Computed values

Calculations on LaIrSbO6 (space group P312) (biaxially strained by -4.5% in the (0001) plane) with DFT (LDA) yield a net moment of 0.09 μB/atom.
With LDA+U, we obtain for Cs2RbFeF6 (space group I4/m) (ferromagnetic order) a net moment of 0.50 μB/atom.
Calculations on alpha-O (space group C2/m) (+2% uniaxial strain along [010], other dimensions held) with BEEF-vdW (remark: doubtful: a reported test of magnetic order or of stability may not show what is said of it) yield a net moment of 1.00 μB/atom.
Calculations on U2Cu4As5 (space group I4/mmm) with DFT-PBEsol yield a net moment of 0.32 μB/atom.
Calculations on MnSe (manganese selenide) (space group P-3m1) with r2SCAN+rVV10 yield a net moment of 0.00 μB/atom.
With MS-B86bl, we obtain for α-ferric oxide (space group R-3c) (shear strain of +2.25% between the [11-20] and [0001] directions) a net moment of 1.99 μB/atom. In the lab, unstrained Fe2O3 (α (hematite), R-3c) shows a saturation moment per atom of 0.002 μB (in a saturating field, along perpendicular to [111], weak ferromagnetic moment of canted antiferromagnet).
With DFT-PBEsol, we obtain for MnCoBi3 (space group Cmmm) a net moment of 0.76 μB/atom.
Calculations on Mn2Ga5 (space group P4/mbm) (at 6 GPa) with DFT-PBEsol yield a net moment of 0.53 μB/atom. Measurements on Mn2Ga5 (P4/mbm) at ambient pressure find a saturation moment per atom of 0.3871 μB (magnetisation measurement).
With HSEsol, we obtain for BaMn2Sn2 (space group I4/mmm) a net moment of 0.00 μB/atom.
With vdW-DF-C09, we obtain for Pb2TiTaO6 (space group P4/mmm) a net moment of 0.06 μB/atom.
Calculations on YCrPt6 (space group P4/mmm) with DFT-PBEsol yield a net moment of 0.31 μB/atom.
Calculations on Fe7InN2 (space group P4/mmm) with SOGGA yield a net moment of 1.21 μB/atom.
With DFT-r2SCAN, we obtain for Hf4MnFe3 (space group P4/mmm) (at 4 GPa) a net moment of 0.04 μB/atom.
Calculations on KMoBr6 (space group R-3m) (lattice fixed to that of RbMoBr6) with DFT-r2SCAN yield a net moment of 0.12 μB/atom.
With DFT-r2SCAN, we obtain for ZrCuAl (space group Imma) (remark: doubtful: two programs disagree under PBEsol) a net moment of 0.35 μB/atom.
With PBEsol+SOC, we obtain for Rh3Ni (space group P63/mmc) (at 8 GPa) a net moment of 0.56 μB/atom.